First-principles data

K3AlP2 (space group Ibam) (+2.4% biaxial strain in the (001) plane, other dimensions held) was studied in r²SCAN (remark: doubtful), where its ε∞ (isotropic average) equals 5.316 and its directionally averaged long-wavelength refractive index equals 2.306.
Within evGW0@r²SCAN, NaSe (space group R3m) is found to have a calculated electronic band gap of 2.4 eV.
ZnBeSe2 (space group Pmc2_1, no. 26) was studied in GGA-PBEsol, where its static εr equals 9.
Within HSE, YKCs2Cl6 (space group Fm-3m, no. 225) (in the Cs2KScCl6 lattice) is found to have a calculated minimum vertical band gap of 6.687 eV.
Within r²SCAN, AlAsO4 (space group Fd-3m, no. 227) is found to have a me* of 0.37 m0.
SnTiSe2Te2 (space group C2/m, no. 12) (in the HfSnSe2Te2 lattice) was studied in optB88-vdW, where its electronic density of states near the Fermi level (within about 0.2 eV) equals 0.582 states/eV per atom.
PtZrSe2Te2 (space group P3m1, no. 156) was studied in HSE (remark: doubtful: it includes the strain energy of another functional's geometry), where its E_form equals -0.9 eV atom⁻¹.
Within SevenNet-0 (machine-learned potential), HfVN2 (space group I41/amd) (remark: not the ground state) is found to have a second-order elastic constant C44 of 38.71 GPa, an isotropic Poisson ratio (VRH) of 0.405, a polycrystalline longitudinal sound velocity of 5.882 km/s, a transverse wave speed cT in a polycrystalline solid of 2.346 km/s and a θD from elastic constants of 361.3 K.
Ba2ZnWS6 (space group Fm-3m) was studied in r²SCAN, where its volume equals 23 Å³ per atom.
Within HSE, Mo5Ta (space group Cmmm, no. 65) (under an applied pressure of 15 GPa) is found to have a calculated electronic band gap of 0.0 eV.
Al3Ni2Y (space group P6/mmm, no. 191) was studied in TPSS, where its electronic density of states near the Fermi level (within about 0.2 eV) equals 0.518 states/eV per atom.
Within r²SCAN, RhRbSe2 (space group R-3m, no. 166) is found to have a volume of 24 Å³ per atom.
GaRe3 (space group Fm-3m, no. 225) (in the Mn3Ga lattice) was studied in HSE (remark: doubtful), where its avg. Fermi velocity vF equals 3.322 10⁵ m/s.
Within BEEF-vdW, AgCuLa4Mg6 (space group Fmm2, no. 42) is found to have an electronic density of states near the Fermi level (within about 0.4 eV) of 0.930 states/eV per atom.
Experimentally, unstrained AlPO4 (P3121) has a volume of 12.89 Å³/atom (diffraction). Within GGA-PBEsol, cristobalite-type AlPO4 (space group I-4, no. 82) (uniaxially strained by +2.25% along [100]) is found to have a volume of 16 Å³ per atom.
L21 AlNi2V was studied in SCAN+rVV10, where its volume equals 12 Å³ per atom.
Within HSE, Cu4Pt (space group I4/m, no. 87) (remark: without LO-TO splitting) is found to have a highest phonon wavenumber at q = 0 (without LO–TO splitting) of 210 1/cm.
Within r²SCAN, GaIn2Sc3 (space group P4/mmm, no. 123) is found to have an electronic density of states near the Fermi level (within about 0.4 eV) of 0.769 states/eV per atom.
TiSiC2 (space group P3m1, no. 156) (under an applied pressure of 12 GPa) was studied in DD-r²SCANH, where its calculated electronic band gap equals 1.5 eV.
Sn4SSe2Te (space group Pmm2, no. 25) was studied in rev-vdW-DF2, where its Γ-point frequency of the computational cell's topmost phonon branch equals 184.1 1/cm.
Within rVV10, Zr2Hf2SeS4Te3 (space group Pm, no. 6) (remark: doubtful: the cell and its end members may not have kept one structure) is found to have a mixing enthalpy with respect to Pm Hf2Zr2S5Te3 and Pm Hf2Zr2Se5Te3 of -0.644 meV atom⁻¹.
Within optB88-vdW, TiAg3F7 (space group R3m, no. 160) (uniaxially strained by +1% along [11-20]) is found to have a calculated minimum vertical band gap of 1.671 eV.
GaHf2C (space group P6_3/mmc, no. 194) was studied in GGA-PBEsol, where its lowest zone-center optical phonon frequency (negative if imaginary) equals 52.69 1/cm, its phonon-limited basal-plane resistivity at 300 K equals 12.56 micro-ohm cm, its phonon contribution to the c-axis resistivity at 300 K equals 67.38 micro-ohm cm, its total EPC strength λ equals 0.250 and its electron mean free path λ (300 K) equals 10.74 nm.
Within GGA-PBEsol, NbGaO4 (space group F-43m, no. 216) (remark: doubtful) is found to have a direction-averaged hole mass mh (harmonic mean) of 3.808 m0.
CuBe5 (space group F-43m, no. 216) (in the Be5Pd lattice) was studied in r²SCAN, where its electronic density of states near the Fermi level (within about 0.2 eV) equals 0.154 states/eV per atom, its Drude plasma energy ħω_p averaged over directions equals 6.156 eV and its direction-averaged ρλ equals 12.23 10⁻¹⁶ Ω m².
HfNa2SeO6 (space group R-3, no. 148) was studied in GGA-PBEsol, where its second-order elastic constant C13 equals 91.85 GPa, its second-order elastic constant C33 equals 258.8 GPa, its second-order elastic constant C44 equals 79.31 GPa, its isotropic Poisson ratio (VRH) equals 0.259, its polycrystalline longitudinal sound velocity equals 6.697 km/s and its transverse wave speed cT in a polycrystalline solid equals 3.818 km/s.
CuAgGa2Br8 (space group C2) was studied in HSE, where its transverse wave speed cT in a polycrystalline solid equals 0.953 km/s and its θD from elastic constants equals 96.45 K.
Within HISS, SrAgGe3 (space group I4mm) is found to have a bulk modulus K of 64 GPa.
Within rVV10, Ga2InTeSe2 (space group P3m1, no. 156) (biaxial ε∥ = +3.6%, (0001) plane) (remark: without LO-TO splitting) is found to have a highest phonon wavenumber at q = 0 (without LO–TO splitting) of 253 1/cm.
Measurements on unstrained Al3Ta (I4/mmm) find a volume of 15.75 Å³/atom (293 K, diffraction). Within HSE, D022 Al3Ta (biaxial ε∥ = -1%, (100) plane) is found to have a volume of 15 Å³ per atom.
half-Heusler HfIrBi (space group F-43m) was studied in r²SCAN-L, where its volume equals 22 Å³ per atom.
AlIn4N5 (space group R3m, no. 160) was studied in HSE, where its calculated electronic band gap equals 1.0 eV.